First-principles data

Mn4Sb2O9 in P-1 by r2SCAN+U -> shear modulus μ 52 GPa, E-modulus 140 GPa
Cu3Ca2Ba2O8(0 0 1) surface in I4/mmm by DFT (r2SCAN) (remark: on (001), nearest to Ba and O) -> kinetic barrier to dissociative adsorption of H2 gas with the r2SCAN meta-GGA 0.21 eV, r2SCAN H2* dissociation barrier 0.29 eV, r2SCAN saddle-point energy for H2 dissociation 0.21 eV
Re2WRuNi2O11F in P-1 by DFT (r2SCAN) -> max. atomic moment 1.59 Bohr magnetons, μ0M 0.00 T, energy gain of the FM state over the most stable alternative spin configuration -11 meV per magnetic atom
K3LaIrO6 in R-3c by DFT (r2SCAN) -> cell volume per atom 16.9 Å³ per atom
Ti8C3N4 in I4/mmm by DFT (r2SCAN) -> shear modulus μ 183 GPa, E-modulus 443 GPa
V26HfC27 in Fm-3m by DFT (r2SCAN) -> shear modulus μ 220 GPa, E-modulus 536 GPa
ditantalum pentoxide in Cmmm by r2SCAN+rVV10 -> cell volume per atom 16.2 Å³ per atom [observed: Ta2O5 (Pmmm): volume 12.73 Å³/atom (diffraction)]
kappa-phase Mo4Hf9P by DFT (r2SCAN) -> E_form -0.33 eV per atom
Ca8Ni15SiO40 in Cm by r2SCAN+U (remark: the magnetic order is undecided) -> net magnetic moment μ 0.00 Bohr magnetons per atom
Pt5RhGe2 in P2/m by DFT (r2SCAN) -> cell volume per atom 15.1 Å³ per atom
Sr4AcAsSe4 in I4/m, neutral Se vacancy by r2SCAN+rVV10 -> change in total supercell magnetisation on introducing a vacancy 0.00 Bohr magnetons
Pt2Ti4C3 in R-3m by DFT (r2SCAN) -> cell volume per atom 12.1 Å³ per atom
Mg4Fe7InS8O32F8 in P-1 by r2SCAN+U -> ρ_calc 3.40 g/cm³, decomposition energy (negative if stable) 85 meV/atom
ZrOSe in R-3m, (0001) surface by r2SCAN+rVV10 -> surface formation energy 0.17 J m⁻²
ZnCd6Sb2Te4 in C2 by r2SCAN+rVV10 -> computed band-gap energy 0.87 eV
Cd2Rh2Lu in I4/mmm by DFT (r2SCAN) -> net magnetic moment μ 0.00 Bohr magnetons per atom